When the (100) surface plane of Fr2SnI4 (francium tin iodide) (I4/mmm) (9.2-Å-thick slab) is calculated with TASK, the ionization energy is 4.8 eV.
When the (010) surface plane of LiO3 (lithium oxide) (Imm2) (7.5-Å-thick slab) is calculated with optB88-vdW, the density of states within about 0.2 eV of the Fermi level is 0.204 states/eV per atom.
When SrLa2RuO6 (strontium lanthanum ruthenium oxide) (R-3) is calculated with HSE12s, the calculated widest gap near the Fermi level is 2.654 eV, the calculated gap between filled and empty levels is 2.654 eV and the largest spin moment on one atom is 1.702 μB.
We ran MACE-MPA-0 (machine-learned potential) on a neutral Se vacancy (next to 2 Cd and 2 Zn) in Mg2CdZn2Se5 (I-4m2) (30-atom cell, from the pure elements) and found that its defect formation energy is 2.8 eV.
We ran r²SCAN on palladium substituting for copper in AgCu2PS4 (Pmn21) (with 12.5% palladium) (remark: doubtful: the cells may differ in a second way, such as a distortion that only some of them made, so their differences needn't come from the stated change) and found that its mean distance from the doped site to its 4 nearest neighbours is 2.395 Å.
When a neutral silver vacancy in Sc-Rh-Ag compound Sc3Rh2Ag (P4/mmm) (relative to the pure elements, supercell of 24 atoms) is calculated with HSE06 (remark: doubtful: it includes the strain energy of another functional's geometry), the defect formation energy is 1.2 eV.
We ran revTPSS on GeSn3Te4 (Amm2) and found that its density of states within about 0.4 eV of the Fermi level is 0.261 states/eV per atom.
When the (001) surface of NbMn4P2 (P42/mnm) (3.6 Å film) is calculated with GGA-PBEsol, the surface energy is 2.9 J/m2.
We ran MACE-MPA-0 (machine-learned potential) on the Ca-Rh-Pt-Ga compound CaRhPtGa2 (P4/nmm) and found that its energy of formation is -0.8 eV/atom.
When lead substituting for iridium in A15 IrMo3 (1/8 substitution) is calculated with GGA-PBEsol, the density of states within about 0.4 eV of the Fermi level is 1.011 states/eV per atom.
We ran r²SCAN on a neutral Pd vacancy (site 5 of 5) in ScPd14Ag (P4/mmm) (32-atom cell) and found that its mean outward shift of the defect site's first shell of neighbours is -0.044 Å and its largest shift of a host atom is 0.085 Å.
We ran HSE06 on platinum substituting for palladium in La-Pd-In compound La2Pd2In (P4/mbm) (1/12 substitution) and found that its substitution energy is -0.5 eV.
We ran DD-r2SCANH on a neutral iodine interstitial in IO6PbSc (P312) (27-atom host supercell) and found that its calculated gap between filled and empty levels is 1.590 eV, its net spin moment of the cell is 1 μB and its largest spin moment on one atom is 0.284 μB.
When As5BGa2In2 (Cm) is calculated with HISS, the calculated widest gap near the Fermi level is 1.088 eV and the calculated gap between filled and empty levels is 1.088 eV.
We ran OFR2 on L21 Cu2GaSc and found that its density of states within about 0.4 eV of the Fermi level is 0.347 states/eV per atom.
When orthorhombic NiSe2 is calculated with GGA-PBEsol, the volume is 17 Å³/atom. As measured, NiSe2 (Pa-3) has a volume of 17.67 Å³/atom (diffraction).